* InYAl2N4 in P-42m: PBE hole effective mass m_h* harmonically averaged over directions 1.384 mₑ, Voigt–Reuss–Hill shear modulus 56.99 GPa, VRH-averaged elastic modulus E 151.1 GPa, elastic stiffness constant C11 188.8 GPa, elastic stiffness constant C12 118.0 GPa
* rhombohedral HgZn₂O₃ in R3, under biaxial strain of +3.6% in the (0001) plane, other dimensions fixed: PBEsol calculated band gap 0.00 eV
* CdZnO2 in R3m: MACE-MPA-0 (machine-learned potential) (remark: without LO-TO splitting) top zone-centre optical mode 517 cm-1
* NiAs-type NiBi, +0.8% biaxial strain parallel to (11-20): MACE-MPA-0 (machine-learned potential) strain-induced change in total energy 1.059 meV/atom, mean in-plane stress (negative in compression) 1.052 GPa
* NiPt in Pm-3m: vdW-DF-cx (remark: doubtful: it includes the strain energy of another functional's geometry) heat of formation -0.01 eV atom⁻¹ [experiment: NiPt (P4/mmm): formation enthalpy = -0.096 eV/atom (298 K, calorimetry)]
* Ba2SrTi3O9 in Cmmm, +1.2% uniaxial strain along [100]: r²SCAN m_e* 0.63 mₑ
* CsTiICl2 in P4/mmm, -0.75% uniaxial strain along [100]: LDA (VWN) density of states within about 0.2 eV of the Fermi energy 0.849 states/eV per atom, spin polarisation near the Fermi level 99.16 %, largest atomic spin magnetic moment 1.522 Bohr magnetons
* tetragonal Li₂ZnSnS₄ in I-4: r²SCAN heat of formation -1.07 eV atom⁻¹